Ti4GaSiC2 in P-6m2; MS-PBEl (remark: doubtful: it includes the strain energy of another functional's geometry); formation energy from the elements -0.81 eV/atom
MoWAs2Br2 in P3m1; r2SCAN+D3(BJ); directional harmonic mean hole mass ⟨1/m<sub>h</sub>*⟩⁻¹ 4.400 m_e
UAu2 in P6/mmm; DFT-LDA (remark: not the ground state); mean atomic volume 18.9 Å³/atom [measured: volume 20.31 Å³/atom (diffraction)]
C14H12N2O4 in P-1, -1.6% biaxial strain in the (001) plane; r2SCAN+D3(BJ); mean atomic volume 9.1 Å³/atom [measured: unstrained C14H12N2O4 (P-1): volume 9.71 Å³/atom (173 K, diffraction)]
Ca<sub>2</sub>FeRh<sub>3</sub> in #166; N12 (remark: not the ground state); average DOS within approximately ±0.4 eV of the Fermi level 1.072 states/eV per atom; max. atomic spin moment m<sub>s</sub> 2.507 Bohr magnetons
InTe in C2/m; rev-vdW-DF2; conduction-band effective mass 0.10 m_e [measured: InTe (tetragonal, I4/mcm): electron mass 0.09 m_e]
NaAg2LaP2 in P-3m1; HSE; computed bandgap energy 0.38 eV
NbMn2Fe in P4/mmm; rVV10; lowest zone-center optical phonon frequency (negative if imaginary) 159.1 cm^-1
Ce<sub>2</sub>GaAl<sub>4</sub>Si in #38; GGA-PBEsol; lowest zone-center optical phonon frequency (negative if imaginary) 107.3 cm^-1
Mo<sub>4</sub>AuGeC<sub>2</sub> in #187; HSE12s; computed bandgap energy 0.00 eV
Rh<sub>4</sub>Ni<sub>2</sub>In<sub>2</sub>BC in #139; GGA-PBEsol; average DOS within approximately ±0.2 eV of the Fermi level 0.465 states/eV per atom
cinnabar (HgS) in P3221, at 2 GPa; HSE06+D3 (remark: doubtful: two programs disagree under rev-vdW-DF2); computed min. direct gap 2.135 eV; directional harmonic mean hole mass ⟨1/m<sub>h</sub>*⟩⁻¹ 0.971 m_e [measured: HgS (α (cinnabar, hexagonal), P3121) at ambient pressure: band gap 2.0 eV]